DFT results

## tetragonal neodymium orthovanadate
revPBE+D3 results
lattice parameter a: 7.372 Å
lattice parameter c: 6.457 Å
measured: a = 7.331, c = 6.436 Å (zircon, powder XRD Rietveld)

## akimotoite (magnesium metasilicate)
optB88-vdW results
lattice parameter a: 4.772 Å
lattice parameter c: 13.633 Å
measured: a = 4.729, c = 13.559 Å (diffraction)

## hcp elemental cadmium
RPBE results
lattice parameter a: 3.087 Å
lattice parameter c: 5.895 Å
measured: a = 2.979, c = 5.616 Å (hcp, polycrystal, 298 K, powder x-ray diffraction)

## orthorhombic YFeO3 (Pnma)
HSEsol results
lattice parameter a: 5.545 Å
cell parameter along the b axis: 7.537 Å
lattice parameter c: 5.230 Å
measured: a = 5.282, b = 5.595, c = 7.605 Å (orthorhombic perovskite, Pbnm setting, on the paper's own axes)

## bcc elemental chromium
DFT-LDA results
lattice parameter a: 2.788 Å
measured: a = 2.88 Å

## monoclinic dilithium carbonate
PBE+D3 results
lattice parameter a: 8.345 Å
cell parameter along the b axis: 4.978 Å
lattice parameter c: 6.132 Å
lattice parameter β: 114.75 °
measured: a = 8.361, b = 4.977, c = 6.196 Å (298 K, neutron powder diffraction, on the paper's own axes)

## W (Im-3m)
hybrid DFT (HSE06) results
lattice parameter a: 3.163 Å
measured: a = 3.165 Å (bcc, 298 K, average of several determinations, X-ray diffraction)

## Rb2TeI6 (Fm-3m)
optB86b-vdW results
lattice parameter a: 11.569 Å